Simulation summary

compound & space group & case & method & remark & density of states N(E) averaged over approximately E$_{F}$ ± 0.2 eV [states/eV per atom] & spin polarization near the Fermi level [%] & largest local magnetic moment (spin contribution) [μ_B] & lab value \\
\hline
InMnO$_{3}$ & P6$_{3}$/mmc & -2.4% (0001) biaxial strain & PBE & not the ground state & 0.152 & -25.74 & 3.144 & InMnO3 (P63cm): ordered moment 3.25 μB (for Mn, at 1.5 K, by neutron diffraction, on a powder) \\